Computed values

HSE06+SOC predicts that a (100)-oriented surface of KMnCl3 [P4/mbm] (3.4 Å film) (remark: not the ground state) has a computed band gap of 3.72 eV.
r²SCAN gives Pb substituting for Mg (12-fold site) in Mg2Si [Pnma] (1 in 16) a substitution energy of 1.42 eV.
r²SCAN predicts that As substituting for N (next to 2 Al and 2 Ga) in InGaAl2N4 [Amm2] (1 in 32) has a lattice constant a of 3.240 Å, a lattice constant b of 6.514 Å, a lattice constant c of 9.198 Å, a mean distance from the doped site to its 4 nearest neighbours of 2.321 Å and a change in volume per atom of 2.282 %.
HSE06 predicts that HfTiMo2W2O18 [I4mm] (remark: doubtful) has a formation energy of -1.89 eV per atom.
PBEsol predicts that Pt3S2Se2Te2 [C2/m] has a density of states within about 0.2 eV of the Fermi level of 0.257 states/eV per atom, a shear modulus (Hill average) of 29.06 GPa, a Young's modulus (Hill average) of 72.39 GPa, a Poisson's ratio (Hill average) of 0.246, a longitudinal speed of sound in a polycrystal of 3.109 km/s and a transverse speed of sound in a polycrystal of 1.805 km/s.
MACE-MPA-0 (machine-learned potential) predicts that a neutral aluminum vacancy defect (Va_Al) (site 1 of 2) in V12MnAl3 [Pmmm] (32-atom cell, from the pure elements) has a formation energy of 3.21 eV.
r²SCAN predicts that a (100)-oriented surface of AgSbS [Pnma] (18.5 Å film) has an ionization energy of 4.81 eV.
SevenNet-l3i5 (machine-learned potential) gives a substitutional hydrogen impurity at the oxygen site (H_O) (site 1 of 2) in SiO2 [P6_322] (1 in 24) a substitution energy of 5.48 eV.
PET-OMat-S (machine-learned potential) predicts that Mg2Cd2AsSe2I [P1] has a formation energy of -0.73 eV per atom.
HSE06+D3(BJ) gives WMoS2Se2 [P3m1] a computed widest gap near the Fermi level of 1.347 eV and a computed gap between filled and empty levels of 1.347 eV. In the lab, WMoS2Se2 (alloy, P63/mmc) shows an optical gap of 1.74 eV (nanostructure, UV-Vis absorbance).
r²SCAN predicts that NbMoN [P3m1] has a density of states within about 0.2 eV of the Fermi level of 0.621 states/eV per atom and a mean Fermi velocity of 5.715 10⁵ m/s.
LDA gives a (010)-oriented surface of CaMnF6 [C2/m] (14.3 Å film) an ionization energy of 7.28 eV.
vdW-DF-C09 predicts that a neutral germanium vacancy defect (Vac_Ge) in wurtzite-stannite Cu2MnGeSe4 (32-atom cell, from the pure elements) (remark: doubtful: it includes the strain energy of another functional's geometry) has a formation energy of 1.66 eV.
HSE06 predicts that a neutral titanium-on-silicon antisite defect (Ti_Si) in TiSiO4 [F-43m] (24-atom cell, from the pure elements) (remark: doubtful: it includes the strain energy of another functional's geometry) has a formation energy of -0.36 eV.
r²SCAN predicts that a substitutional bismuth impurity at the tin site (Bi_Sn) in Zr2Sn [P4/nmm] (1 in 8) has a density of states within about 0.4 eV of the Fermi level of 0.752 states/eV per atom.
PBEsol predicts that Sc4Ir2Pt [R-3m] has a density of states within about 0.4 eV of the Fermi level of 0.499 states/eV per atom.
MACE-MPA-0 (machine-learned potential) predicts that AlGa3Ti2O10 [Cm] has a volume of 11.3 Å³ per atom.
HSE06 predicts that a (10-10)-oriented surface of Sc3RuCo2Sn3 [P-62m] (12.8 Å film) has a computed band gap of 0.00 eV.
r²SCAN gives a (001)-oriented surface of Y4RhNi [C2/c] (10.1 Å film) a mean distance to the nearest neighbour of 2.699 Å, a distance between the film's outermost nuclei of 8.650 Å and a shortest distance between two atoms of 2.576 Å.
r2SCAN+rVV10 predicts that a neutral tin vacancy defect (Vac_Sn) (site 2 of 2) in TaSn4Se10 [P-3m1] (45-atom cell) (remark: doubtful: the cells may differ in a second way, such as a distortion that only some of them made, so their differences needn't come from the stated change) has a density of states within about 0.4 eV of the Fermi level of 0.174 states/eV per atom.
r²SCAN gives a (11-20)-oriented surface of Hf2S3 [R-3] (12.1 Å film) a work function of 4.35 eV.
DD-RSH-CAM gives a substitutional tantalum impurity at the germanium site (Ta_Ge) in tetragonal GeO2 (1 in 8) a computed widest gap near the Fermi level of 3.443 eV and a net spin moment of the cell of 1 μB. In experiments on undoped GeO2 (rutile, P42/mnm), the band gap is 4.68 eV (10 K, optical absorption).
HSE06 gives SnPtGe [F-43m] a density of states within about 0.2 eV of the Fermi level of 0.306 states/eV per atom and a mean Fermi velocity of 9.352 10⁵ m/s.
r²SCAN gives a substitutional arsenic impurity at the sulfur site (As_S) (site 2 of 3) in Zn8S3Se2Te3 [Pm] (1 in 6) a lattice constant a of 7.043 Å, a lattice constant b of 4.070 Å, a lattice constant c of 13.41 Å, a mean distance from the doped site to its 4 nearest neighbours of 2.408 Å and a change in volume per atom of 0.682 %.